First-principles data

MACE-MPA-0 (machine-learned potential) run on Mg4MnRu3Al4 in Immm finished: shear modulus (Hill average) = 42.91 GPa, Young's modulus (Hill average) = 109.2 GPa, highest zone-centre vibration of the computed cell = 350.0 cm⁻¹, energy of mixing from MgRuAl and MgMnAl in the Pmmm structure = -10.79 meV/atom, Poisson's ratio (Hill average) = 0.272, longitudinal speed of sound in a polycrystal = 5.735 km/s
PET-OMAD-S (machine-learned potential) run on cristobalite-type boron orthophosphate, at 12 GPa finished: shear modulus (Hill average) = 69.22 GPa, Young's modulus (Hill average) = 169.1 GPa, elastic constant C11 = 185.8 GPa, elastic constant C12 = 0.02 GPa, elastic constant C13 = 100.7 GPa, elastic constant C33 = 218.3 GPa
PET-MAD-S 1.6 (machine-learned potential) run on Al6PAs2Sb3 in P3m1 finished: shear modulus (Hill average) = 33.10 GPa, Young's modulus (Hill average) = 83.73 GPa, elastic constant C11 = 106.2 GPa, elastic constant C12 = 36.89 GPa, elastic constant C13 = 31.45 GPa, elastic constant C33 = 122.8 GPa
DFT (PBEsol) run on NaLiMgS2 in P3m1 finished: shear modulus (Hill average) = 22.24 GPa, Young's modulus (Hill average) = 55.88 GPa, elastic constant C11 = 79.04 GPa, elastic constant C12 = 31.52 GPa, elastic constant C13 = 20.22 GPa
PET-OMat-S (machine-learned potential) run on CoCu3 in R-3m finished: shear modulus (Hill average) = 58.68 GPa, Young's modulus (Hill average) = 156.1 GPa, elastic constant C11 = 261.7 GPa, elastic constant C12 = 119.3 GPa, elastic constant C13 = 87.99 GPa, elastic constant C33 = 265.0 GPa
MACE-MPA-0+D3(BJ) (machine-learned potential) run on BeCd2O3 in Imm2 finished: shear modulus (Hill average) = 38.37 GPa, Young's modulus (Hill average) = 104.3 GPa, Poisson's ratio (Hill average) = 0.359, longitudinal speed of sound in a polycrystal = 5.291 km/s, transverse speed of sound in a polycrystal = 2.479 km/s, elastic Debye temperature = 358.1 K
PET-OMAD-S (machine-learned potential) run on Ta6PtAg in Pm-3 finished: shear modulus (Hill average) = 81.91 GPa, Young's modulus (Hill average) = 216.9 GPa, elastic constant C11 = 384.0 GPa, elastic constant C12 = 116.7 GPa, elastic constant C44 = 58.36 GPa, Poisson's ratio (Hill average) = 0.324
PET-OMat-S (machine-learned potential) run on NaAg2BiBr3Cl3 in P1 finished: shear modulus (Hill average) = 5.53 GPa, Young's modulus (Hill average) = 14.96 GPa, highest zone-centre vibration of the computed cell = 224.1 cm⁻¹, energy of mixing from NaAg2BiBr6 and NaAg2BiCl6 in the R3 structure = -0.348 meV/atom, Poisson's ratio (Hill average) = 0.352, longitudinal speed of sound in a polycrystal = 2.338 km/s
r²SCAN+D3(BJ) run on Hf2TaSe4Te2 in C2/m finished: shear modulus (Hill average) = 22.11 GPa, Young's modulus (Hill average) = 53.21 GPa, Poisson's ratio (Hill average) = 0.204
rev-vdW-DF2 run on Hg3STe2 in Imm2 finished: shear modulus (Hill average) = 11.66 GPa, Young's modulus (Hill average) = 31.90 GPa, Poisson's ratio (Hill average) = 0.368, longitudinal speed of sound in a polycrystal = 2.750 km/s, transverse speed of sound in a polycrystal = 1.256 km/s, elastic Debye temperature = 131.0 K
SevenNet-0 (machine-learned potential) run on HfZr2Pd in P4/mmm finished: shear modulus (Hill average) = 20.11 GPa, Young's modulus (Hill average) = 57.32 GPa, elastic constant C11 = 156.2 GPa, elastic constant C12 = 117.4 GPa, elastic constant C13 = 117.5 GPa, elastic constant C33 = 138.0 GPa
r2SCAN meta-GGA run on calcite-type magnesium carbonate, at 10 GPa finished: shear modulus (Hill average) = 89.31 GPa, Young's modulus (Hill average) = 227.4 GPa, elastic constant C11 = 349.9 GPa, elastic constant C12 = 112.6 GPa, elastic constant C13 = 101.9 GPa [experimental value: MgCO3 (R-3c) at ambient pressure: shear modulus = 69.9 GPa (Brillouin scattering), C12 = 75.6 GPa (ultrasonic), C13 = 59.6 GPa (Brillouin spectroscopy); MgCO3 (magnesite, R-3c) at ambient pressure: Young's modulus = 169.7 GPa, C11 = 259 GPa]
PET-OMat-S (machine-learned potential) run on KAlSe2 in R-3m finished: shear modulus (Hill average) = 24.41 GPa, Young's modulus (Hill average) = 61.50 GPa, elastic constant C11 = 78.92 GPa, elastic constant C12 = 31.47 GPa, elastic constant C13 = 20.64 GPa, elastic constant C33 = 80.92 GPa
PET-OMat-S (machine-learned potential) run on SrCoF6 in R-3m finished: shear modulus (Hill average) = 15.48 GPa, Young's modulus (Hill average) = 42.13 GPa, elastic constant C11 = 58.88 GPa, elastic constant C12 = 43.85 GPa, elastic constant C13 = 34.09 GPa, elastic constant C33 = 127.3 GPa
HISS run on Cs2FeF5 in P4/mmm finished: shear modulus (Hill average) = 13.10 GPa, Young's modulus (Hill average) = 33.19 GPa, highest zone-centre vibration of the computed cell = 553.5 cm⁻¹, largest spin moment on one atom = 4.282 μB, Poisson's ratio (Hill average) = 0.266, longitudinal speed of sound in a polycrystal = 3.245 km/s
DFT (PBEsol) run on K2Zn2AsSb in P-6m2 finished: shear modulus (Hill average) = 19.81 GPa, Young's modulus (Hill average) = 48.77 GPa, elastic constant C11 = 89.94 GPa, elastic constant C12 = 34.37 GPa, elastic constant C13 = 8.19 GPa, elastic constant C33 = 33.60 GPa
DFT (PBEsol) run on CaInSnH in P3m1 finished: shear modulus (Hill average) = 24.04 GPa, Young's modulus (Hill average) = 60.43 GPa, elastic constant C11 = 93.20 GPa, elastic constant C12 = 39.36 GPa, elastic constant C13 = 20.80 GPa, elastic constant C33 = 50.10 GPa
GFN1-xTB (tight binding) run on Ga5P4Sb in Cm finished: shear modulus (Hill average) = 35.03 GPa, Young's modulus (Hill average) = 89.34 GPa, Poisson's ratio (Hill average) = 0.275, Vickers hardness (empirical estimate) = 5.289 GPa, longitudinal speed of sound in a polycrystal = 5.196 km/s, transverse speed of sound in a polycrystal = 2.893 km/s
PET-OMat-S (machine-learned potential) run on Y4Ti4Sn3Ge in I4mm finished: shear modulus (Hill average) = 37.05 GPa, Young's modulus (Hill average) = 95.34 GPa, elastic constant C11 = 152.3 GPa, elastic constant C12 = 23.70 GPa, elastic constant C13 = 45.31 GPa, elastic constant C33 = 137.7 GPa
MACE-MPA-0 (machine-learned potential) run on NbCd2 in P6/mmm finished: shear modulus (Hill average) = 43.00 GPa, Young's modulus (Hill average) = 113.4 GPa, elastic constant C11 = 172.9 GPa, elastic constant C12 = 80.53 GPa, elastic constant C13 = 62.93 GPa, elastic constant C33 = 179.0 GPa
DFT (PBEsol) run on Sc2CuAg in P4/mmm finished: shear modulus (Hill average) = 37.37 GPa, Young's modulus (Hill average) = 99.11 GPa, elastic constant C11 = 126.9 GPa, elastic constant C12 = 77.69 GPa, elastic constant C13 = 79.55 GPa, elastic constant C33 = 126.5 GPa
PET-OMat-S (machine-learned potential) run on Cd4MgSe2Te3 in Imm2 finished: shear modulus (Hill average) = 14.07 GPa, Young's modulus (Hill average) = 37.61 GPa, Poisson's ratio (Hill average) = 0.336, longitudinal speed of sound in a polycrystal = 3.357 km/s, transverse speed of sound in a polycrystal = 1.667 km/s, elastic Debye temperature = 173.2 K
HSE06+D3(BJ) run on SiGeS2Se2 in P21 finished: shear modulus (Hill average) = 10.52 GPa, Young's modulus (Hill average) = 26.60 GPa, highest zone-centre vibration of the computed cell = 557.0 cm⁻¹, energy of mixing from SiSSe and GeSSe in the P21/c structure = -0.050 meV/atom, Poisson's ratio (Hill average) = 0.264
PET-MAD-S 1.6 (machine-learned potential) run on SrTiPt2Sn in I-4m2 finished: shear modulus (Hill average) = 32.51 GPa, Young's modulus (Hill average) = 88.07 GPa, elastic constant C11 = 134.6 GPa, elastic constant C12 = 75.19 GPa, elastic constant C13 = 85.08 GPa, elastic constant C33 = 152.3 GPa
Stillinger-Weber (force field) run on Cd4S2SeTe in I-42m finished: shear modulus (Hill average) = 31.54 GPa, Young's modulus (Hill average) = 79.20 GPa, elastic constant C11 = 88.45 GPa, elastic constant C12 = 36.29 GPa, elastic constant C13 = 37.07 GPa, elastic constant C33 = 88.16 GPa
GFN1-xTB (tight binding) run on Sn2GeSi in C2/m finished: shear modulus (Hill average) = 24.73 GPa, Young's modulus (Hill average) = 64.72 GPa, Poisson's ratio (Hill average) = 0.309, Vickers hardness (empirical estimate) = 3.734 GPa, longitudinal speed of sound in a polycrystal = 4.161 km/s, transverse speed of sound in a polycrystal = 2.189 km/s
PET-OMAD-S (machine-learned potential) run on RuO2 (ruthenia) in Pa-3 finished: shear modulus (Hill average) = 155.6 GPa, Young's modulus (Hill average) = 397.0 GPa, elastic constant C11 = 473.5 GPa, elastic constant C12 = 205.3 GPa, elastic constant C44 = 171.9 GPa, Poisson's ratio (Hill average) = 0.276 [experimental value: C44 = 144 GPa (cubic Pa-3, Brillouin scattering)]
PET-OMAD-S (machine-learned potential) run on LaYSe3 in Fdd2 finished: shear modulus (Hill average) = 15.00 GPa, Young's modulus (Hill average) = 39.37 GPa, highest zone-centre vibration of the computed cell = 221.1 cm⁻¹, energy of mixing from La2Se3 and Y2Se3 in the Fddd structure = 20.20 meV/atom, Poisson's ratio (Hill average) = 0.313, longitudinal speed of sound in a polycrystal = 3.329 km/s
r2SCAN meta-GGA run on Mg3CdO4 in Pmmm finished: shear modulus (Hill average) = 99.10 GPa, Young's modulus (Hill average) = 247.1 GPa, Poisson's ratio (Hill average) = 0.246, longitudinal speed of sound in a polycrystal = 7.694 km/s, transverse speed of sound in a polycrystal = 4.463 km/s
MACE-MPA-0 (machine-learned potential) run on CaNbO3 in Imma finished: shear modulus (Hill average) = 67.34 GPa, Young's modulus (Hill average) = 179.8 GPa, highest zone-centre vibration of the computed cell = 614.3 cm⁻¹, Poisson's ratio (Hill average) = 0.335, longitudinal speed of sound in a polycrystal = 7.581 km/s, transverse speed of sound in a polycrystal = 3.776 km/s
MACE-MPA-0 (machine-learned potential) run on Ba2AlTaO6 (barium aluminum tantalate) in Fm-3m finished: shear modulus (Hill average) = 93.41 GPa, Young's modulus (Hill average) = 234.6 GPa, Poisson's ratio (Hill average) = 0.256, longitudinal speed of sound in a polycrystal = 6.214 km/s, transverse speed of sound in a polycrystal = 3.560 km/s, elastic Debye temperature = 500.3 K
SevenNet-0 (machine-learned potential) run on InScZnO4 in R3m finished: shear modulus (Hill average) = 48.39 GPa, Young's modulus (Hill average) = 130.8 GPa, elastic constant C11 = 235.5 GPa, elastic constant C12 = 148.2 GPa, elastic constant C13 = 91.92 GPa, elastic constant C33 = 202.3 GPa